DFT results

NaCl-type AmSb | r²SCAN+rVV10 | electronic DOS at the Fermi energy 1.18 per eV per atom
Cu2Ge3Te4 (space group C2/m) | r²SCAN+rVV10 shifted to the HSE06 gap | refractive index for 589 nm light polarised at an angle of 16° to the a-axis 4.76 | real part of the refractive index for E ∥ b at 589 nm 4.26 | RI at 589 nm (22° from the c axis) 5.84
C₉H₇NO₄ (space group P2₁) | r²SCAN+rVV10 | average volume per atom 9.3 Å^3/atom [experiment: volume 9.94 Å³/atom (130 K, diffraction)]
beta-K₂CO₃ (space group C2/c) | r2SCAN meta-GGA | hole mass along the a-axis 4.0 m₀ | m_h* (∥ b) 4.7 m₀
V₄Pd₃CaO₁₂ (space group R3̄) | r²SCAN+U | elastic constant C11 350 GPa | elastic constant C12 147 GPa | elastic constant C13 168 GPa | elastic constant C33 364 GPa | elastic constant C44 114 GPa | elastic constant C14 -13.5 GPa
Ga₄PtIr₃Sr₂ (space group P4̄m2) | r2SCAN meta-GGA | Fermi-level density of states g(E_F) in the presence of SOC 0.38 per eV per atom
SnCu₂Hf₂ (space group P4/mbm) | r2SCAN meta-GGA | V_zz at the Hf nucleus -25.0 ×10²¹ V/m² | η_Q(Hf) 0.50 | abs(C_Q) for Hf 2035 MHz | maximum hafnium nuclear quadrupole resonance (NQR) frequency 424 MHz | V_zz at the Cu nucleus 5.14 ×10²¹ V/m² | η_Q(Cu) 0.86
AuAg₁₄Pt (space group Amm2) | r2SCAN meta-GGA | average Pt Bader charge -0.45 e | average Ag Bader charge 0.05 e | average Au Bader charge -0.28 e